compound	space group	case	method	remark	result	experiment
Sr2ScRuO6	Fm-3m	on the lattice of Ba2ScRuO6	PBEsol	-	wavenumber of the lowest-lying optical phonon at the Brillouin zone centre (negative if imaginary) -111.7 1/cm	-
Ba-Sr-Mg-In compound BaSrMgIn	No. 216	-	PBEsol	-	formation enthalpy -0.27 eV per atom	-
Mg5Se2Te3	R3m	-	r²SCAN	-	electron effective mass m* 0.23 m_0	-
RuPd3Al4	Im-3m	-	PBEsol	-	bulk modulus B 185 GPa	-
PrSeF	P4/nmm	on the lattice of PrSF	PBEsol	without LO-TO splitting	maximum zone-center phonon frequency (no LO-TO splitting) 319 1/cm	-
LiCaRuGa3	R3m	-	OFR2	-	density of states N(E) averaged over approximately E_F ± 0.2 eV 0.612 states/eV per atom	-
rubidium gold copper selenide Rb2AuCuSe2	No. 12	in the unit cell of Cs2AuCuSe2	HSE06	-	calculated smallest direct gap 2.368 eV	-
KRbGa2F6	P1	-	vdW-DF2	-	modulus of rigidity (Hill average) 10.33 GPa; VRH Young's modulus 27.01 GPa; highest zone-center phonon frequency of the computed cell 545.6 1/cm; RbGaF3–KGaF3 mixing energy (P-1 endmembers as reference) 2.014 meV per atom; Poisson's ratio (Hill) 0.308; polycrystalline longitudinal sound velocity 3.370 km s⁻¹	-
cesium rubidium potassium sulfide CsRbK2S2	No. 99	-	MACE-MPA-0+D3(BJ) (machine-learned potential)	-	volume 34.0 Å^3/atom	-
Al3PAs2	No. 44	+3% (001) biaxial strain	B3LYP	-	calculated smallest direct gap 3.027 eV	-
Ca4PBiBrCl	No. 10	-	r²SCAN	-	hole conductivity effective mass (directional harmonic mean) 0.464 m_0; highest zone-center phonon frequency of the computed cell 260.6 1/cm	-
awaruite (FeNi3)	-	-	optB88-vdW	-	volume 11.0 Å^3/atom	volume = 11.14 Å³/atom (diffraction)